Calculated properties

Compound	Symmetry	Case	Theory	Remark	Result	expt.
BaHgHf7O16	#146	-	r2SCAN0	-	calculated direct band gap 4.79 eV; ρ 9.80 g/cm^3; signed distance to the hull of all other phases (positive above) 64 meV/atom	-
orthorhombic MgSnN2	-	-	r2SCANh	-	calculated direct band gap 2.26 eV; calculated E_g^SOC 2.26 eV; ρ 5.14 g/cm^3; signed distance to the hull of all other phases (positive above) -103 meV/atom	MgSnN2 (alloy, Fm-3m): band gap 2.3 eV
Li2NiSnO4	#10	-	r2SCAN+U	-	calculated direct band gap 2.83 eV	-
Ca2NdNbO6	#14	-	HSE06	4f levels left out	calculated direct band gap 5.00 eV; calculated E_g^SOC 4.78 eV	-
Cs2HfAs2O8	#62	-	HSE06	-	calculated direct band gap 5.33 eV	-
ordered PbZr0.5Ti0.5O3	#99	-	HSE06	-	calculated direct band gap 3.94 eV	-
CuAl2O4 spinel	-	-	r2SCAN	-	calculated direct band gap 0.26 eV	-
Cu3PO4	C2/m	no spin	r2SCANh	-	calculated direct band gap 1.83 eV; ρ 5.28 g/cm^3	-
RhTaO4	#109	-	HSE06	-	calculated direct band gap 2.76 eV; calculated E_g^SOC 2.73 eV	-
Ba6HfO8	#225	-	r2SCAN	-	calculated direct band gap 2.82 eV	-
CsIn3O5	#62	-	HSE06	-	calculated direct band gap 3.12 eV	-
beta-NaGaO2	-	-	r2SCAN	-	calculated direct band gap 3.56 eV	-
TmAgTe2	#164	-	HSE06	4f levels left out	calculated direct band gap 1.92 eV; calculated E_g^SOC 0.94 eV	-
Ta2Ni3S8	#55	-	HSE06	-	calculated direct band gap 1.25 eV; calculated E_g^SOC 1.09 eV	-
Rb2Zn3O4	#15	-	HSE06	-	calculated direct band gap 3.14 eV	-
ordered Mg0.5Hg0.5S	#115	-	HSE06	-	calculated direct band gap 2.12 eV	-